First-principles data

formula, symmetry, case, theory, remark, result, measured
Rb₂LuGaBr₅Cl, P1, -, HSE06, doubtful, mean electron effective mass 0.63 electron masses, -
Ti₃MoGa₂, P2/m, -, r2SCAN, -, density of states within about 0.4 eV of the Fermi level 0.506 states/eV per atom, -
HgIn₄Bi₄Se, R3m, -, PET-OMat-S (machine-learned potential), -, formation energy 0.0 eV per atom, -
CsK₂TlCl₄, P2/m, -, HISS, -, elastic Debye temperature 161.5 K, -
VPdS₂, P6̄m2, -, PET-OMat-S (machine-learned potential), -, bulk modulus 107 GPa, -
Na3As-type sodium phosphide, -, -, LDA, -, volume 22 Å³ per atom, "volume 23.32 Å³/atom (165 K, diffraction)"
La₃YAg₄Te₈, P1, -, r2SCAN, -, formation energy -1.2 eV per atom, -
Sn₂ZrF₈, C2/m, "biaxial ε_∥ = +2.4%, (001) plane", rVV10, -, calculated band gap 3.9 eV, -
TiRuC, Pmn2₁, -, HSE06, -, density of states within about 0.2 eV of the Fermi level 0.191 states/eV per atom, -
YTeH, P-6m2, -2.4% uniaxial strain along [0001], MS-PBEl, -, volume 19 Å³ per atom, -
ordered Mg₀.₄Zn₀.₆Se, I4̄m2, -, PBEsol, -, bulk modulus 57 GPa, -
CdAl₄P₄Se, R3m, -, PBEsol, -, lowest optical phonon at the zone centre (negative if imaginary) 39.04 cm⁻¹; mean electronic relative permittivity 8.209; mean lattice thermal conductivity at 300 K 12.95 W/(m K); lattice thermal conductivity across the c axis at 300 K 17.39 W/(m K); mean lattice thermal conductivity at 300 K with a single isotope of each element 13.11 W/(m K); long-wavelength refractive index (mean over directions) 2.865, -
TiTa₂W, C2, -, EAM (force field), -, highest zone-centre vibration of the computed cell 258.9 cm⁻¹; energy of mixing from TiW3 and TiTa3 in the Immm structure -12.93 meV/atom, -
TaIr₅, Cmmm, -, r2SCAN+rVV10+SOC, -, density of states within about 0.2 eV of the Fermi level 0.556 states/eV per atom, -
fergusonite lanthanum niobate, -, "biaxial ε_∥ = +2.4%, (001) plane", HSE06, -, calculated band gap 5.8 eV, "LaNbO4 (C2/c): optical gap 4.35 eV (from a fit that allows for excitons, at an unstated temperature, by diffuse reflectance, on a powder)"
LaHfIr2, P4/mmm, -, r2SCAN, -, resistivity at 300 K 40 μΩ cm, -
NbPd₄, I4/m, -, HSE06, -, formation energy -0.5 eV per atom, -
NbRhIr₂, P4/mmm, -, PET-OMAD-S (machine-learned potential), -, volume 15 Å³ per atom, -
BeCu₂GeS₄, I4̄2m, -, PBEsol, -, shear modulus (Hill average) 41.20 GPa; Young's modulus (Hill average) 107.3 GPa; elastic constant C11 122.8 GPa; elastic constant C12 71.60 GPa; elastic constant C13 73.63 GPa, -
AuIn2, P4/nmm, -, vdW-DF-C09, doubtful: it includes the strain energy of another functional's geometry, formation energy 0.0 eV per atom, "AuIn2 (Fm-3m): formation enthalpy -18 kcal/mol, or -0.26 eV/atom (298.15 K)"
Ta₂WMoAs₄, Amm2, -, PBEsol, -, density of states within about 0.2 eV of the Fermi level 0.414 states/eV per atom; shear modulus (Hill average) 117.3 GPa; Young's modulus (Hill average) 293.9 GPa; Poisson's ratio (Hill average) 0.252; longitudinal speed of sound in a polycrystal 5.456 km/s; transverse speed of sound in a polycrystal 3.140 km/s, -
ZnAl₄Sb₄S, R3m, "+1.12% shear, axes [0001] and [11̄00]", HSE06, -, calculated band gap 1.1 eV, -
Cu₂GeSe₂Te, Imm2, -, LDA, -, density of states within about 0.2 eV of the Fermi level 0.087 states/eV per atom, -
LaAu₂Zn₂B, P4/mmm, -, r2SCAN, -, "density of states within about 0.2 eV of the Fermi level 0.578 states/eV per atom; Drude plasma energy (mean over directions) 4.056 eV; Drude plasma energy (in the basal plane) 4.585 eV; Drude plasma energy (along c) 2.702 eV; resistivity times mean free path, ρλ (mean over directions) 15.20 10⁻¹⁶ Ω m²; resistivity times mean free path, ρλ (in the basal plane) 11.90 10⁻¹⁶ Ω m²", -
Ca2NiPtGa, Imm2, at 1.5 GPa, MACE-MPA-0 (machine-learned potential), -, lowest optical phonon at the zone centre (negative if imaginary) 90.56 cm⁻¹, -
Pd₃In, Pm3̄m, -, HSEsol, -, calculated band gap 0.0 eV, -
V₄Nb, R3̄m, -, PBEsol, -, density of states within about 0.2 eV of the Fermi level 1.664 states/eV per atom; shear modulus (Hill average) 32.04 GPa; Young's modulus (Hill average) 91.03 GPa; elastic constant C11 232.8 GPa; elastic constant C12 166.5 GPa; elastic constant C13 176.3 GPa, -
CdAl4P4Te, R3m, -1% uniaxial strain along [11-20], HSE06, -, calculated band gap 0.8 eV, -
InSbTe₃, R3m, -, vdW-DF-cx, -, calculated band gap 0.0 eV, -
AuCd₂AlS₄, I4̄2m, -, AK13, doubtful, hole mass (harmonic mean over directions) 2.312 m_e, -
MgSc₂In, Pmmm, -, HSE12s, -, calculated band gap 0.0 eV, -
Zr4AuAg, P4/mmm, -, rMS-RPBEl, -, formation energy -0.3 eV per atom, -